{"formula": "bcc elemental iron", "case": "(110) face, 4.0 Å film", "xc": "GGA-PBEsol", "remark": "doubtful: it includes the strain energy of another functional's geometry", "γ_surf [J m-2]": 2.84, "experimental value": "Fe (Im-3m): mean surface energy 2.475 J/m² (extrapolated to 0 K, from the liquid's surface tension)"}
{"formula": "PtPdSi2", "sg": "Pmc21", "case": "(010) surface, 6.1 Å film", "xc": "GGA-PBE", "density of states N(E) averaged over approximately E_F ± 0.2 eV [states/eV per atom]": 0.467}
{"formula": "In2BAlSb4", "sg": "Pm", "xc": "GGA-PBE", "cell length a [Å]": 7.598, "unit-cell edge length b [Å]": 4.363, "lattice constant c [Å]": 7.683, "crystal density [g/cm3]": 5.221, "average nearest-neighbor distance ⟨d_NN⟩ [Å]": 2.550, "average distance from B to its 4 nearest neighbors [Å]": 2.463}
{"formula": "MgTiN2", "sg": "Pnma", "case": "vanadium substituting for Ti, 25% V", "xc": "GGA-PBEsol", "remark": "doubtful: the moment doesn't fit the electron count, so bands are partly filled on this k-mesh", "total magnetization of the cell [μB]": 0.754, "largest atomic spin magnetic moment [μB]": 0.492}
{"formula": "TiSnSe4", "sg": "P-3m1", "case": "Zr substituting for Ti, 1 in 4", "xc": "PBE+D3(BJ)", "density of states N(E) averaged over approximately E_F ± 0.4 eV [states/eV per atom]": 0.244}
{"formula": "TiTaAl6", "sg": "Cmmm", "case": "neutral Ti-on-Al antisite (site 3 of 3), under +1.5% of biaxial strain in the (001) plane ({110} on the underlying tetragonal axes), 32-atom cell, from the pure elements", "xc": "LDA", "E_form [eV]": 0.41}
{"formula": "MnBi2Te4", "sg": "R-3m", "case": "two-dimensional crystal, 1 layer", "xc": "optB88-vdW", "CBM depth below vacuum [eV]": 4.17}
{"formula": "Heusler VMn2Al", "sg": "Fm-3m", "case": "(110) surface, 8.1 Å film", "xc": "GGA-PBE", "remark": "doubtful", "magnetic moment [μB per atom]": 0.75}